Computed values

Task: estimate the DFT (PBEsol) result for TiRh2In in Fm-3m.
Answer: mean atomic volume 15.3 Å^3/atom

Task: estimate the DFT (LDA) result for Sc2GeS4 in R-3m.
Answer: mean atomic volume 21.0 Å^3/atom

Task: estimate the PET-OMAD-S (machine-learned potential) result for wurtzite CdTe in P63mc (at 8 GPa).
Answer: mean atomic volume 29.8 Å^3/atom
Measurements on CdTe (F-43m) at ambient pressure find a volume of 34.01 Å³/atom (diffraction).

Q: What does DFT (LDA) give for MgZn3Se2Te2 in P3m1 (-3.6% biaxial strain in the (0001) plane)?
A: The mean atomic volume is 24.1 Å^3/atom.

Q: What does DFT (r2SCAN) give for RbK2LaBr6 in R3 (-1% biaxial strain in the (0001) plane)?
A: The mean atomic volume is 41.5 Å^3/atom.

Q: What does vdW-DF2 give for TaWVC3 in R3?
A: The mean atomic volume is 11.1 Å^3/atom.

Q: What does DFT (LDA) give for Sn7Ge6Pb3 in Pm?
A: The mean atomic volume is 29.4 Å^3/atom.

Q: What does rev-vdW-DF2 give for BaIr2P2 in I4/mmm?
A: The mean atomic volume is 19.8 Å^3/atom.
Measurements on BaIr2P2 (I4/mmm) find a volume of 19.58 Å³/atom (diffraction).

Q: What does rVV10 give for In2AlAs2N in Imm2?
A: The mean atomic volume is 22.4 Å^3/atom.

Task: estimate the AM05 result for MgZn4STe4 in I-4.
Answer: mean atomic volume 27.8 Å^3/atom

Q: What does DFT (LDA) give for Ba2SeF2 in I4/mmm?
A: The mean atomic volume is 23.0 Å^3/atom.

Q: What does DFT (LDA) give for SnPbSi2Te6 in P312?
A: The mean atomic volume is 30.0 Å^3/atom.

Q: What does PET-MAD-S 1.6 (machine-learned potential) give for Al5Ga3O12 in P1?
A: The mean atomic volume is 8.7 Å^3/atom.

Task: estimate the HSEsol result for CaYCuGa in F-43m.
Answer: mean atomic volume 22.0 Å^3/atom

Task: estimate the DFT (r2SCAN) result for geikielite (MgTiO3) in R-3 (-4.5% uniaxial strain along [0001]).
Answer: mean atomic volume 9.9 Å^3/atom
When unstrained MgTiO3 (R-3) is measured, the volume is 10.25 Å³/atom (diffraction).

Task: estimate the PET-OMat-S (machine-learned potential) result for yavapaiite-type BaHfP2O8.
Answer: mean atomic volume 15.4 Å^3/atom

Task: estimate the DFT (PBEsol) result for Na2HgBr3Cl in Amm2.
Answer: mean atomic volume 28.5 Å^3/atom

Q: What does DFT (PBEsol) give for dimanganese phosphide (Mn2P) in P4/nmm (remark: not the ground state)?
A: The mean atomic volume is 11.4 Å^3/atom.
As measured, Mn2P (P-62m) has a volume of 12.26 Å³/atom (diffraction).

Q: What does DFT (PBEsol) give for In3GaBi4 in P-4m2?
A: The mean atomic volume is 36.4 Å^3/atom.

Q: What does DFT (r2SCAN) give for Mo2RhCo in Pmmm (+1.2% uniaxial strain along [001])?
A: The mean atomic volume is 13.7 Å^3/atom.

Q: What does MACE-MPA-0 (machine-learned potential) give for NbGa in Cmcm?
A: The mean atomic volume is 16.3 Å^3/atom.

Q: What does DFT (r2SCAN) give for Cs2NaInBr4 in P2/m?
A: The mean atomic volume is 39.5 Å^3/atom.

Q: What does MS-PBEl give for Mo3Ag in P2/m?
A: The mean atomic volume is 15.9 Å^3/atom.

Q: What does BEEF-vdW give for LaSc2Ni in P4/mmm?
A: The mean atomic volume is 23.1 Å^3/atom.